Calculated properties

## cubic SnSiO4 (F-43m, no. 216)
DFT-r2SCAN results
volume: 22 Å3/atom

## rhombohedral CdCl2 (cadmium chloride) (R-3m, no. 166)
rev-vdW-DF2 results
volume: 25 Å3/atom
expt.: volume 24.94 Å³/atom (diffraction)

## tetragonal Ba2NbSnO6 (P4/mmm, no. 123), +0.8% isotropic strain within the (110) plane
DFT-PBE results
volume: 15 Å3/atom

## siderite (FeCO3) (R-3c), -1% biaxial strain in the (11-20) plane
SevenNet-0 (machine-learned potential) results
volume: 10 Å3/atom
expt.: unstrained FeCO3 (R-3c): volume 9.75 Å³/atom (diffraction)

## trigonal GeSi14C (P3m1, no. 156), +0.8% uniaxial deformation along [11-20]
DFT-PBEsol results
volume: 19 Å3/atom

## rock-salt RbF (Fm-3m)
PBE+SOC results
volume: 23 Å3/atom
expt.: volume 22.43 Å³/atom (diffraction)

## Sn2ZrTiO6 (I4mm)
SevenNet-0 (machine-learned potential) results
volume: 14 Å3/atom

## In3Ga3Al2N8 (P3m1)
PET-OMat-S (machine-learned potential) results
volume: 13 Å3/atom

## trigonal InGaN2 (P3m1, no. 156), +1.5% isotropic strain within the (0001) plane
DFT (LDA) results
volume: 13 Å3/atom

## orthorhombic KYHf2O6 (Amm2, no. 38)
DFT-PBEsol results
volume: 14 Å3/atom

## thortveitite-type Mg2As2O7 (C2/m), +2% uniaxial strain along [100]
DFT-r2SCAN results
volume: 12 Å3/atom
expt.: unstrained Mg2As2O7 (C2/m): volume 11.77 Å³/atom (diffraction)

## LiInOTe (Pmm2)
DFT-PBEsol results
volume: 21 Å3/atom

## Al3PAs2 (P3m1)
DFT-PBE results
volume: 23 Å3/atom

## rhombohedral Sn6GeSi9 (R3m, no. 160)
DFT-PBEsol results
volume: 26 Å3/atom

## rhombohedral LiOs2CuO6 (R32, no. 155)
DFT-PBE results
volume: 10 Å3/atom

## rhombohedral Sn2GePb (R3m, no. 160)
DFT-PBE results
volume: 35 Å3/atom